## InSe, sheet
rSCAN results
theoretical band gap: 2.08 eV

## Si2GeSn (P3m1), -3% biaxial strain in the (0001) plane
PBEsol results
theoretical band gap: 0.00 eV

## CuLiS2 (Pnnm)
HSE06 results
theoretical band gap: 0.92 eV

## Ti2SnPbO6 (P4/mmm)
mBJ results
theoretical band gap: 1.48 eV

## Zn4MgO5 (P3m1), P3m1 order with 20% unlike pairs
PBE results
theoretical band gap: 0.97 eV
experiment: Mg0.2Zn0.8O (wurtzite, P63mc): band gap 3.58 eV (film, 300 K, UV-Vis transmittance and reflectance)

## NiMo3Ti2 (P3m1), at 2.5 GPa
PBEsol results
theoretical band gap: 0.00 eV

## Sn2GeSiO8 (P2/m), +4.5% biaxial strain in the (001) plane
PBE results
theoretical band gap: 1.04 eV

## molybdenum trisulfide (MoS3), two-dimensional structure
HSE06@PBE results
theoretical band gap: 1.16 eV

## cubic CsPbBr3 (Pm-3m)
GW (G0W0 from PBE) results
theoretical band gap: 2.42 eV

## La2RuAlO6 (P4/mmm), at 7.5 GPa
PBE results
theoretical band gap: 0.00 eV

## HfPtSi2 (Pmn21), -3.6% biaxial strain in the (001) plane
PW91 results
theoretical band gap: 0.00 eV

## ZrHfGe2O8 (P2), -1% biaxial strain in the (100) plane
WC results
theoretical band gap: 3.52 eV

## CoMnB8 (P2/m), +1.5% biaxial strain in the (001) plane
vdW-DF-cx results
theoretical band gap: 0.00 eV

## CuTi (R-3m), on the lattice of TiAl
LDA results
theoretical band gap: 0.00 eV

## Al2GaN3 (P3m1), -0.75% biaxial strain in the (10-10) plane
GW (G0W0 from PBE) results
theoretical band gap: 4.21 eV
experiment: Al2GaN3 (alloy, P63mc): band gap 4.87 eV (film, optical transmittance and reflectance)

## V2LiNaO4 (P-3m1), on the lattice of NaLiNb2O4
HSE06 results
theoretical band gap: 0.67 eV